| crystal | space group | functional | largest atomic moment [μB] | magnetisation [T] | lead of parallel spins over the best other order [meV per magnetic atom] | measured |
|---|---|---|---|---|---|---|
| RbFeO2 | Ama2 | r2SCAN | 3.46 | 0.00 | -517 | RbFeO2 (Pbca): ordered moment 3.925 μB (for Fe, neutron powder diffraction) |